Calculated properties

PdSe (palladium monoselenide) (P4_2/mmc, no. 131) / DFT (PBEsol) / calculated band gap E_g: 0.0 eV [measured: PdSe (B34, P42/m): band gap = 0.2 eV (polycrystal, thermal gap, n-type)]
LuSc2In2N5 (Imm2, no. 44) / HISS+SOC / calculated band gap E_g: 2.9 eV
LiCa2AsO (P4/mmm), on the lattice of LiCa2PO / CAM-B3LYP / calculated band gap E_g: 3.7 eV
Al3BN4 (P-43m, no. 215), P = 3 GPa / DFT-LDA / calculated band gap E_g: 3.3 eV
Cu2ZnGeSe2S2 (C2, no. 5) / HSE03 / calculated band gap E_g: 1.1 eV [measured: Cu2ZnGeSe2S2 (alloy, I-4): band gap = 1.69 eV (film, external quantum efficiency edge)]
RbTlHfF6 (P312, no. 149) / HSE06 hybrid DFT / calculated band gap E_g: 6.2 eV
RbHgScF6 (P312, no. 149), +2.4% strain along the [11-20] axis, no transverse cell relaxation / r2SCAN meta-GGA / calculated band gap E_g: 4.0 eV
AlSiS (R-3m, no. 166), +0.75% (0001) biaxial strain / DD-PBE0 / calculated band gap E_g: 1.8 eV